DFT results

According to PET-OMAD-S+D3(BJ) (machine-learned potential), Al8N7As (space group Fmm2) has a bulk modulus of 174 GPa.

At the DFT-r2SCAN level, AuSnSb (space group F-43m) shows a density ρ of 9.278 g/cm³, a mean nearest-neighbour (NN) spacing of 2.941 Å, a lattice parameter along the a axis of 6.791 Å and a minimum Au–neighbor distance d_min of 2.941 Å.

At the DFT (LDA) level, stillwellite-type PbBPO5 shows an electron effective mass m* of 0.81 m_0.

At the DFT-HSE06 level, RbCuF6 (space group R-3) shows a density ρ of 3.394 g/cm³, a mean nearest-neighbour (NN) spacing of 1.917 Å and a cell parameter along the c axis of 7.515 Å.

At the DFT-PBEsol level, Sc5In2N7 (space group C2/m) (C2/m configuration, 33% heteroatomic pairs) shows an enthalpy of formation of -1.42 eV per atom.

According to PBE+U, Tl2VSiO5 (space group P4/nmm) has a V/N of 15.3 A^3/atom.

According to DFT-HSE06, α-Mg2C3 ((001)-plane biaxial strain: -1%) has a maximum first-shell bond length around magnesium of 2.430 Å and an εzz (z normal to the (001) plane) of 0.852 %.

At the DFT-r2SCAN level, In5BNAs5 (space group Cm) shows a V/N of 23.6 A^3/atom.

At the DFT-HSE06 level, ordered CdSe0.5Te0.5 (space group P3m1) ((11-20)-plane biaxial strain: +2%) shows a lattice parameter along the a axis of 4.539 Å, a cell parameter along the c axis of 29.97 Å, a density ρ of 5.466 g/cm³, a mean nearest-neighbour (NN) spacing of 2.735 Å, a shortest bond length from Se to its first coordination sphere of 2.688 Å and a maximum first-shell bond length around selenium of 2.744 Å.

According to DFT-PBEsol, WAlCu (space group I4mm) has a DOS within ~0.2 eV of EF of 0.418 states/eV per atom and a Fermi velocity averaged over the Fermi surface of 5.097 10⁵ m/s.

According to mTASK, GeS2 (space group P42/nmc) (at 3 GPa) has an electron effective mass m* of 0.28 m_0.

At the DFT-PBEsol level, Zn2CrAl3O8 (space group R-3m) shows an electron effective mass m* of 1.04 m_0.

At the DFT-r2SCAN level, ordered Zn0.2Hg0.8Se0.4Te0.6 (space group I-4m2) ((001)-plane biaxial strain: -1%) shows an energy relative to the unstrained structure of 0.924 meV atom⁻¹ and an avg. in-plane stress (+ = tension) of -0.451 GPa.

Experimentally, HfO2 (P21/c) has a volume of 11.53 Å³/atom (diffraction). At the PET-OMat-S+D3(BJ) (machine-learned potential) level, HfO2 (space group Pca21) shows a V/N of 11.1 A^3/atom.

According to DFT-PBEsol, Pb3P4 (space group P-43m) (remark: without LO-TO splitting) has a highest-frequency Γ mode without LO–TO splitting of 262 cm⁻¹.

At the MACE-MPA-0 (machine-learned potential) level, Mn2Co3Ni5 (space group P4/mmm) shows a bulk modulus of 157 GPa.

According to DFT-r2SCAN, BaZrPbO5 (space group C2/c) has a theoretical Eg^dir of 1.605 eV.

In experiments on YTe (Fm-3m), the volume is 28.30 Å³/atom (diffraction). At the MACE-MPA-0 (machine-learned potential) level, YTe (space group P-6m2) shows a V/N of 29.3 A^3/atom.

According to DFT-PBEsol, Cd2ZnC10N4O8H14Cl4 (space group P-1) has a theoretical Eg of 2.46 eV.

According to DFT-r2SCAN, TiRu4Ge3 (space group I4/mmm) has an enthalpy of formation of -0.47 eV per atom.

According to DFT-r2SCAN, ZrNb2VN4 (space group P2/m) (FM state) has an enthalpy of formation of -1.39 eV per atom.

At the evGW0@r²SCAN level, LiLa2AuO2S2 (space group P-4m2) shows a theoretical Eg^dir of 2.793 eV.

At the PET-OMAD-S (machine-learned potential) level, W3Ge4 (space group I4/mmm) shows a V/N of 15.0 A^3/atom.

At the DFT-HSE06 level, Ti4MgSiC2 (space group P-6m2) shows a V/N of 13.9 A^3/atom.